{"formula": "low cristobalite (silica)", "case": "(001) facet, film thickness 5.3 Å", "xc": "PBEsol", "E_vac − E_VBM [eV]": 7.93, "measured": "SiO2 (amorphous): ionisation energy 9.4 eV"}
{"formula": "chalcopyrite AgInSe2", "sg": "I-42d", "case": "(110) surface, 10.9 Å film", "xc": "PBE", "average nearest-neighbor distance ⟨dNN⟩ [Å]": 2.599, "z_max − z_min of the slab's atomic positions [Å]": 9.752, "minimum nearest-neighbour distance [Å]": 2.522}
{"formula": "Pb4SnS2Te3", "sg": "R-3m", "xc": "PBEsol", "remark": "without LO-TO splitting", "ω_max(Γ) [1/cm]": 205}
{"formula": "(010) ordered Sb2Se0.5Te2.5 surface", "sg": "C2/m", "case": "film thickness 8.5 Å", "xc": "r²SCAN", "E_vac − E_VBM [eV]": 5.10}
{"formula": "O6Os2Rb", "sg": "I4_1/amd", "case": "substitutional Bi on the Os site, 1 of 8 replaced", "xc": "SCAN", "remark": "doubtful: the average over energy may be far from the value at the Fermi level itself, and can even change the other way", "D(E) averaged from about 0.4 eV below to about 0.4 eV above EF [states/eV per atom]": 0.564}
{"formula": "CaCdCl6Rb2", "sg": "P4/mmm", "xc": "LDA", "harmonic mean of the directional hole effective masses [m_0]": 1.614, "alloy formation enthalpy from the Pm-3m parent compounds RbCaCl3 and RbCdCl3 [meV/atom]": 0.899}
{"formula": "(11-20) silicon carbide surface", "sg": "P3m1", "case": "film thickness 6.2 Å", "xc": "HSE06", "remark": "doubtful: the step to a band edge, which was taken from another method's bands, may not hold here", "vacuum work function [eV]": 4.90, "measured": "SiC (phase not stated): work function 3.5 eV (thermionic emission)"}
{"formula": "PbO", "sg": "P4/nmm", "case": "sheet, 1 layer", "xc": "HSE06@PBE", "calculated direct band gap [eV]": 3.551, "measured": "bulk PbO (P4/nmm): smallest direct gap 2.84 eV (300 K, optical absorption)"}